Calculated properties

Within r2SCAN+rVV10, CsAlAs2S5 (space group C2) is found to have a calculated VBM–CBM gap of 2.63 eV. Cr2RuGe (space group F-43m) was studied in r2SCAN, where its calculated VBM–CBM gap equals 0.00 eV. Within HSE06, RbAuSe (space group Cmcm) is found to have a calculated VBM–CBM gap of 2.65 eV. As measured, UIr2 (Fd-3m) has a band gap of 0 eV (a metal, no gap). C15 UIr2 was studied in PBE, where its calculated VBM–CBM gap equals 0.00 eV. Na2C2O5 (space group Imm2) was studied in HSE06, where its calculated VBM–CBM gap equals 6.78 eV. Ga2HfBr6 (space group P-31m) was studied in HSE06, where its calculated VBM–CBM gap equals 2.96 eV. Within HSE06, AgAs2P2Br (space group P-1) is found to have a calculated VBM–CBM gap of 1.08 eV. Mg2AlSi2N5 (space group P2_1) was studied in HSE06, where its calculated VBM–CBM gap equals 5.53 eV. Within HSE06, Li7N2Cl (space group R-3m) is found to have a calculated VBM–CBM gap of 2.50 eV. In the lab, BaS (Fm-3m) shows a band gap of 3.81 eV (an indirect gap, at an unstated temperature). Within HSE06, B2 BaS is found to have a calculated VBM–CBM gap of 2.46 eV. Within PBEsol, NdZn2 (space group Imma) (remark: 4f levels left out) is found to have a calculated VBM–CBM gap of 0.00 eV. ζ-Ta4C3 (space group R-3m) was studied in PBE, where its calculated VBM–CBM gap equals 0.00 eV. BaSO4 (space group I4_1/amd) was studied in HSE06, where its calculated VBM–CBM gap equals 7.70 eV. Within HSE06, Na2AuO (space group Pnnm) is found to have a calculated VBM–CBM gap of 1.74 eV. AcSCl (space group P4/nmm) was studied in r2SCAN, where its calculated VBM–CBM gap equals 3.55 eV. Experimentally, ZrGeTe4 (Cmc21) has an optical gap of 0.5 eV (roughly, an indirect gap, at room temperature, from a Tauc plot, on bulk flakes). Within HSE06, ZrGeTe4 (space group Cmc2_1) is found to have a calculated VBM–CBM gap of 0.75 eV.